{"compound": "Co7AuIn4", "space_group": "P2/m", "method": "LDA", "remark": "doubtful: it includes the strain energy of another functional's geometry", "energy of formation [eV/atom]": 0.18}
{"compound": "cubic Ag3NaI4", "space_group": "P-43m, cubic", "method": "PET-OMat-S (machine-learned potential)", "energy of formation [eV/atom]": -0.61}
{"compound": "tetragonal GaHgRe2", "space_group": "P4/mmm, tetragonal", "method": "optB88-vdW", "remark": "doubtful: it includes the strain energy of another functional's geometry", "energy of formation [eV/atom]": 0.67}
{"compound": "BiTe", "space_group": "Fm-3m", "method": "PET-MAD-S 1.6 (machine-learned potential)", "remark": "doubtful: it includes the strain energy of another functional's geometry", "energy of formation [eV/atom]": -0.07, "experiment": "BiTe (P-3m1): formation enthalpy -0.1762 eV/atom (298 K, EMF of concentration cells)"}
{"compound": "orthorhombic WTaO4", "space_group": "Cmmm, orthorhombic", "method": "PBE", "remark": "doubtful: it includes the strain energy of another functional's geometry", "energy of formation [eV/atom]": -2.23}
{"compound": "orthorhombic PtSnS2Se2", "space_group": "Imm2, orthorhombic", "method": "PBEsol", "remark": "doubtful: it includes the strain energy of another functional's geometry", "energy of formation [eV/atom]": -0.39}
{"compound": "Bi2OSCl2", "space_group": "P-4m2", "method": "PBE+D3(BJ)", "energy of formation [eV/atom]": -0.89}
{"compound": "monoclinic Ir3RuSi8", "space_group": "C2/m, monoclinic", "method": "r²SCAN+rVV10", "energy of formation [eV/atom]": -0.44}
{"compound": "Hf3Ti2CN4", "space_group": "R3m", "method": "TPSS", "remark": "doubtful: it includes the strain energy of another functional's geometry", "energy of formation [eV/atom]": -1.67}
{"compound": "monoclinic V2TiHfO8", "space_group": "Cm, monoclinic", "method": "PBE", "remark": "doubtful: it includes the strain energy of another functional's geometry", "energy of formation [eV/atom]": -2.84}
{"compound": "trigonal ReAl2", "space_group": "P-3m1, trigonal", "method": "SevenNet-l3i5 (machine-learned potential)", "energy of formation [eV/atom]": -0.29}
{"compound": "B1 zinc(II) oxide", "method": "LDA", "remark": "doubtful: it includes the strain energy of another functional's geometry", "energy of formation [eV/atom]": -1.52, "experiment": "ZnO (zincite, P63mc): formation enthalpy -348.3 kJ/mol, or -1.805 eV/atom (298 K)"}